Simulation summary

- CrCoLi2O4 (P2/m, monoclinic), Fe at the Co position (Fe_Co), 1 of 8 replaced: HSE06 theoretical widest band gap in the vicinity of the Fermi level 2.967 eV, theoretical energy separation between the highest filled and lowest empty states 2.967 eV, total spin moment m_s of the cell 5 μ_B, highest spin moment of any atom 4.159 μ_B
- ordered Sn0.375Ge0.625Se0.25Te0.75 (Cm, monoclinic): MS1 theoretical widest band gap in the vicinity of the Fermi level 0.250 eV, theoretical energy separation between the highest filled and lowest empty states 0.250 eV
- ordered Mg1.5Cd0.5SnO4 (Imm2, orthorhombic), neutral Cd antisite on the Sn site (Cd_Sn), 28-atom supercell: B1WC (remark: doubtful: the moment doesn't fit the electron count, so bands are partly filled on this k-mesh) theoretical widest band gap in the vicinity of the Fermi level 1.999 eV, theoretical energy separation between the highest filled and lowest empty states 0.000 eV, total spin moment m_s of the cell 1.501 μ_B, highest spin moment of any atom 0.247 μ_B
- vacancy-ordered double perovskite cesium hexachlorotellurate, neutral Te antisite on the Cl site (Te_Cl), 36-atom supercell: r2SCAN theoretical widest band gap in the vicinity of the Fermi level 1.837 eV, theoretical energy separation between the highest filled and lowest empty states 0.000 eV; vs observed: undoped Cs2TeCl6 (Fm-3m): optical gap = 2.51 eV (powder, optical absorption edge)
- LiH2SeI (Pmma, orthorhombic): HSE06 theoretical widest band gap in the vicinity of the Fermi level 4.399 eV, theoretical energy separation between the highest filled and lowest empty states 4.399 eV
- ordered Hf0.25Zr0.75S1.75Se0.25 (P3m1, trigonal): PBE0-1/3 theoretical widest band gap in the vicinity of the Fermi level 2.472 eV, theoretical energy separation between the highest filled and lowest empty states 2.472 eV
- ordered CdS0.875Se0.125 (R3m, rhombohedral), neutral native S interstitial (S_i), 48-atom supercell: HSE06 theoretical widest band gap in the vicinity of the Fermi level 0.975 eV, theoretical energy separation between the highest filled and lowest empty states 0.975 eV
- pseudobrookite magnesium dititanate, Ir at the Mg position (Ir_Mg), 1 of 6 replaced: HSE06 (remark: doubtful) theoretical widest band gap in the vicinity of the Fermi level 1.992 eV, total spin moment m_s of the cell 0.000 μ_B, highest spin moment of any atom 0.000 μ_B; vs observed: undoped MgTi2O5 (Cmcm): band gap = 3.6 eV (298 K)
- ordered Cd0.5Hg0.25Zn0.25S (Pm, monoclinic), P at the S position (P_S) (next to 3 Cd and 1 Zn), doped with 12.5% phosphorus: PBEsol theoretical widest band gap in the vicinity of the Fermi level 0.520 eV, theoretical energy separation between the highest filled and lowest empty states 0.000 eV
- TiGeO4 (Pmmm): TASK theoretical widest band gap in the vicinity of the Fermi level 2.455 eV, theoretical energy separation between the highest filled and lowest empty states 2.455 eV
- Al2YInN4 (P3m1, trigonal), biaxially strained by +3% in the ordered crystal's own (0001) plane: GW (G0W0@PBEsol) theoretical widest band gap in the vicinity of the Fermi level 2.090 eV, theoretical energy separation between the highest filled and lowest empty states 2.090 eV
- AgAlS2 (silver aluminum disulfide) (P3m1, trigonal): evGW@r2SCAN theoretical widest band gap in the vicinity of the Fermi level 3.058 eV, theoretical energy separation between the highest filled and lowest empty states 3.058 eV; vs observed: AgAlS2 (I-42d): band gap = 3.13 eV (single crystal, room-temperature gap)
- GaSeS (P1, triclinic), neutral vacant Se site (Va_Se) (2-fold site), 36-atom supercell: PBEsol theoretical widest band gap in the vicinity of the Fermi level 0.612 eV, theoretical energy separation between the highest filled and lowest empty states 0.612 eV
- IrAsTe (P2_13, cubic): HISS theoretical widest band gap in the vicinity of the Fermi level 1.764 eV, theoretical energy separation between the highest filled and lowest empty states 1.764 eV
- CdPb5Se3Te3 (P1, triclinic), neutral Se antisite on the Te site (Se_Te) (next to 1 Cd and 5 Pb), 24-atom supercell: PBEsol theoretical widest band gap in the vicinity of the Fermi level 0.589 eV, theoretical energy separation between the highest filled and lowest empty states 0.589 eV
- ZnP2 (Pna21), Sb substituting for P (site 1 of 2), 1 in 16: r2SCAN theoretical widest band gap in the vicinity of the Fermi level 1.312 eV, theoretical energy separation between the highest filled and lowest empty states 1.312 eV; vs observed: undoped ZnP2 (P41212): band gap = 2.14 eV (300 K, indirect absorption edge)